Computed values

CoNiCuAl3 (Amm2), (010) facet, 4.1-Å-thick slab; r²SCAN; E_surf 1.72 J/m2
α-GeSe (Pnma), sheet, 4 layers; SCAN; electron affinity χ 3.77 eV; vs observed: GeSe (Pnma): electron affinity 4.27 eV (ionisation energy less the band gap)
TiTaRe2 (Fm-3m), (110) facet, 8.9-Å-thick slab; GGA-PBE; density of states within about 0.2 eV of the Fermi energy 0.865 states/eV per atom
Be2SeS (P-4m2); AM05 (remark: doubtful: it includes the strain energy of another functional's geometry); mixing energy relative to BeSe and BeS in the F-43m structure 14.74 meV atom⁻¹